Q: What does r²SCAN give for tetragonal Mg₄Ag₅Bi (P4/mmm, No. 123)?
A: The a-axis length is 3.369 Å and the c lattice constant is 17.02 Å.

Q: What does r²SCAN give for a substitutional I impurity at the Se site (I_Se) in tetragonal MgCu₂SnSe₄ (P-42m, No. 111) (doped with 12.5% iodine)?
A: The a-axis length is 5.874 Å, the c lattice constant is 5.807 Å, the average of the 4 shortest interatomic distances from the doping site is 2.911 Å and the relative variation of the volume per atom is 4.341 %.

Task: estimate the r²SCAN result for tetragonal Ba₂Au (I4/mcm, No. 140).
Answer: a-axis length 7.970 Å, c lattice constant 7.761 Å, density ρ 6.354 g cm⁻³, average nearest-neighbor distance 3.464 Å and minimum distance between any two atoms 3.464 Å

Q: What does r²SCAN give for hexagonal FrZnAs (P-6m2, No. 187)?
A: The a-axis length is 4.262 Å and the c lattice constant is 6.053 Å.

Q: What does PBEsol give for a substitutional F impurity at the N site (F_N) in tetragonal Mn₃N₂ (I4/mmm, No. 139) (substituted fraction x = 1/16)?
A: The a-axis length is 2.831 Å, the c lattice constant is 11.60 Å, the average of the 6 shortest interatomic distances from the doping site is 2.151 Å and the relative variation of the volume per atom is 1.353 %.

Task: estimate the r²SCAN result for triclinic In₆AlP₅Sb₂ (P1, No. 1).
Answer: a-axis length 4.255 Å, b 7.356 Å and c lattice constant 12.77 Å

Q: What does r²SCAN give for a substitutional Mg impurity at the Sn site (Mg_Sn) in hexagonal Mn₃GeSn₂ (P6/mmm, No. 191) (substituted fraction x = 1/12)?
A: The a-axis length is 5.192 Å, the c lattice constant is 4.629 Å, the average of the 9 shortest interatomic distances from the doping site is 2.826 Å and the relative variation of the volume per atom is -0.147 %.

Q: What does PBEsol give for a (10-10) film of Fe3Ga (about 13 Å thick)?
A: The a-axis length is 4.110 Å, the b is 5.094 Å, the average nearest-neighbor distance is 2.443 Å and the height difference Δz between the highest and lowest atoms is 11.79 Å.

Q: What does r²SCAN give for orthorhombic BaCu₂P₄ (Fddd, No. 70)?
A: The a-axis length is 5.436 Å, the b is 10.21 Å and the c lattice constant is 18.95 Å.

Task: estimate the r²SCAN result for Pb substituting for Si in La2Ru2GeSi (P4mm) (1 in 4).
Answer: a-axis length 4.338 Å, c lattice constant 7.188 Å, average of the 4 shortest interatomic distances from the doping site 2.762 Å and relative variation of the volume per atom 3.046 %

Task: estimate the r²SCAN result for Hf substituting for Sc in Sc3Pd2In4 (P3) (1 in 9).
Answer: a-axis length 7.686 Å, c lattice constant 3.591 Å, average of the 13 shortest interatomic distances from the doping site 3.166 Å and relative variation of the volume per atom -0.056 %

Task: estimate the r²SCAN result for ScNi2 (Fd-3m).
Answer: a-axis length 6.854 Å
Experimentally, it has a = 6.906 Å (diffraction).

Q: What does r²SCAN give for In substituting for Ag in TiAg2 (P6/mmm) (1 in 18)?
A: The a-axis length is 4.673 Å, the c lattice constant is 2.709 Å, the average of the 11 shortest interatomic distances from the doping site is 2.917 Å and the relative variation of the volume per atom is 0.806 %.

Task: estimate the r²SCAN result for a substitutional Pt impurity at the Ta site (Pt_Ta) in L12 TaRh₃ (substituted fraction x = 1/8).
Answer: a-axis length 3.862 Å, average of the 12 shortest interatomic distances from the doping site 2.738 Å and relative variation of the volume per atom -0.108 %

Q: What does r²SCAN give for trigonal Mg₂Cd₄Se₅Te (P3m1, No. 156)?
A: The a-axis length is 4.352 Å and the c lattice constant is 21.27 Å.

Task: estimate the r²SCAN result for tetragonal SrZn₂AlSi (I4mm, No. 107).
Answer: a-axis length 4.290 Å and c lattice constant 10.77 Å